{"formula": "ScRh₃B", "sg": "No. 221", "xc": "DFT (r2SCAN)", "lattice constant a [Å]": 4.096, "density [g/cm³]": 8.806, "mean distance to the nearest neighbour [Å]": 2.218, "expt.": "a = 4.08 Å (powder)"}
{"formula": "ordered Hf₀.₂₅Zr₀.₅Ti₀.₂₅N", "sg": "No. 25", "case": "(001)-plane biaxial strain: -1%", "xc": "DFT (r2SCAN)", "lattice constant a [Å]": 3.089, "lattice constant b [Å]": 5.330, "lattice constant c [Å]": 5.426, "density [g/cm³]": 8.639, "mean distance to the nearest neighbour [Å]": 2.213, "shortest distance from N to its first shell of neighbours [Å]": 2.189}